| Compound | Space group | Theory | Result | expt. |
|---|---|---|---|---|
| SrIn2AsP | Pnma | r2SCAN+rVV10 | compression modulus 56 GPa | - |
| K4ZnSeS2 | P-1 | r2SCAN, at 300 K with vibrations | equilibrium volume at 300 K (r2SCAN + phonons) 29.80 Å3/atom | - |
| Au6ScLi (111) surface | Fm-3m | DFT-r2SCAN | surface energy γ 0.81 J/m2 | - |
| yttrium oxide | R-3c | DFT-HSE06 | computed direct gap Eg^dir 6.22 eV; computed band gap including spin-orbit coupling 6.10 eV; ρ_calc 5.18 g/cc; E_hull (compound itself excluded from the hull) 54 meV/atom | Y2O3 (Ia-3): band gap = 5.6 eV (approximate); Y2O3 (bixbyite, Ia-3): band gap = 5.5 eV; Y2O3 (cubic, Ia-3): density = 5.03 g/cm³ (X-ray density) |